Simulation summary

formula	space group	system	functional	remark	result	expt.
rhombohedral MgZnSeTe	R3m, No. 160	-	HSE06 hybrid DFT	-	computed largest E_g near the Fermi energy 1.469 eV; computed HOMO-LUMO gap 1.469 eV	-
monoclinic CaPdF5	C2/c, No. 15	F-site O (O_F) (site 1 of 3), 5% O-doped	HISS	-	computed largest E_g near the Fermi energy 3.258 eV; computed HOMO-LUMO gap 3.258 eV	-
monoclinic Li2Ba2ZrS5	C2/m, No. 12	Li-site Pt (Pt_Li), site fraction 1/6	DFT (PBEsol)	-	computed largest E_g near the Fermi energy 0.616 eV; computed HOMO-LUMO gap 0.000 eV	-
triclinic Ga8Se3S5	P1, No. 1	neutral Ga vacancy (V_Ga) (site 2 of 8), 32 atoms/cell	DFT-LDA	doubtful	computed largest E_g near the Fermi energy 0.752 eV	-
Ruddlesden-Popper Ba2ZrO4	I4/mmm	-	HISS	-	computed largest E_g near the Fermi energy 5.472 eV; computed HOMO-LUMO gap 5.472 eV	-
rhombohedral SnGeBi2Te5	R3m, No. 160	-	SCAN	-	computed largest E_g near the Fermi energy 0.337 eV; computed HOMO-LUMO gap 0.337 eV	-
monoclinic In3AlP3As	Cm, No. 8	neutral In vacancy (V_In) (site 2 of 2), 32 atoms/cell	DFT (PBEsol)	doubtful: the cell, or its vacuum, may be too small for this result	computed largest E_g near the Fermi energy 1.027 eV	-
HCrO2	Cc	neutral H interstitial, 32-atom cell	DFT (PBEsol)	doubtful: it relaxed to a cell whose proportions differ from the given one's by over 8%	computed largest E_g near the Fermi energy 1.248 eV; computed HOMO-LUMO gap 0.000 eV	HCrO2 (phase not stated): optical gap 3.0 eV (n-type inner layer of passive film on Cr, pH 8.5 buffer, photocurrent spectroscopy)
monoclinic MgCd2S2Se	Cm, No. 8	neutral S vacancy (V_S) (site 1 of 4), 36 atoms/cell	DFT (PBEsol)	-	computed largest E_g near the Fermi energy 1.816 eV; computed HOMO-LUMO gap 1.816 eV	-
monoclinic SnHfSi2O7	C2, No. 5	-	evGW0@r2SCAN	-	computed largest E_g near the Fermi energy 4.891 eV; computed HOMO-LUMO gap 4.891 eV	-
Cd4OF6	P42/nmc	neutral Cd vacancy, 44-atom cell	r2SCAN meta-GGA	-	computed largest E_g near the Fermi energy 1.609 eV; computed HOMO-LUMO gap 0.000 eV	-
orthorhombic CaGeO3 perovskite	-	Ge-site B (B_Ge), site fraction 1/8	HSE06 hybrid DFT	-	computed largest E_g near the Fermi energy 2.858 eV; computed HOMO-LUMO gap 2.858 eV; total spin magnetic moment of the cell 1 Bohr magnetons; largest atomic spin magnetic moment 0.471 Bohr magnetons	-
monoclinic B5N2PAs2	Cm, No. 8	-	evGW0@r2SCAN	-	computed largest E_g near the Fermi energy 1.448 eV; computed HOMO-LUMO gap 1.448 eV	-
tetragonal Cd4S3Se	P-4m2, No. 115	S-site N (N_S) (site 1 of 2), site fraction 1/12	SOGGA	-	computed largest E_g near the Fermi energy 0.660 eV; computed HOMO-LUMO gap 0.000 eV	-
monoclinic Cs2SnSb2	C2/c, No. 15	-	DFT (PBEsol)	-	computed largest E_g near the Fermi energy 0.593 eV; computed HOMO-LUMO gap 0.593 eV	-
triclinic Ag2CdZn3Ga2S8	P1, No. 1	-	DD-r2SCANH	-	computed largest E_g near the Fermi energy 3.113 eV; computed HOMO-LUMO gap 3.113 eV	-
ZnSiO3	Pnma	In substituting for Si, 12.5% In	DFT-LDA	-	computed largest E_g near the Fermi energy 3.405 eV; computed HOMO-LUMO gap 0.000 eV	-
chalcopyrite AgGaSe2	I-42d, No. 122	Ag-site Co (Co_Ag), site fraction 1/8	r2SCAN+rVV10	doubtful	computed largest E_g near the Fermi energy 0.546 eV	undoped AgGaSe2 (I-42d): band gap 1.79 eV (single crystal, 80 K, optical absorption edge)
GeSi5	Amm2	Sn substituting for Ge, 1 in 12	HSE06 hybrid DFT	-	computed largest E_g near the Fermi energy 0.926 eV; computed HOMO-LUMO gap 0.926 eV	-
ZrS3	-	S-site Cl (Cl_S) (3-fold site) in a sheet, 4.17% Cl-doped	vdW-DF2	doubtful	computed largest E_g near the Fermi energy 0.420 eV	-
anatase TiO2	I41/amd	H substituting for O, 12.5% H	TM	doubtful: the moment doesn't fit the electron count, so bands are partly filled on this k-mesh	computed largest E_g near the Fermi energy 2.555 eV; computed HOMO-LUMO gap 0.000 eV	undoped TiO2 (anatase, I41/amd): band gap 3.2 eV (bulk value)
orthorhombic NiF2	Cmmm, No. 65	-	HSE06 hybrid DFT	-	computed largest E_g near the Fermi energy 5.990 eV; computed HOMO-LUMO gap 5.990 eV; largest atomic spin magnetic moment 1.783 Bohr magnetons	NiF2 (P42/mnm): band gap 9.0 eV; NiF2 (rutile with small orthorhombic distortion below TN, P42/mnm): ordered moment 1.96 μB (single crystal, for Ni, 10 K, high-energy nonresonant magnetic x-ray diffraction)
ferroelectric LiTaO3	R3c	-	optB86b-vdW	-	computed largest E_g near the Fermi energy 3.857 eV; computed HOMO-LUMO gap 3.857 eV	band gap 4.71 eV (UV absorption edge)
tetragonal LiCa2NSe	P4/mmm, No. 123	neutral Li on the Ca site (Li_Ca), 40 atoms/cell	AK13	doubtful: the moment doesn't fit the electron count, so bands are partly filled on this k-mesh	computed largest E_g near the Fermi energy 2.026 eV; computed HOMO-LUMO gap 0.000 eV	-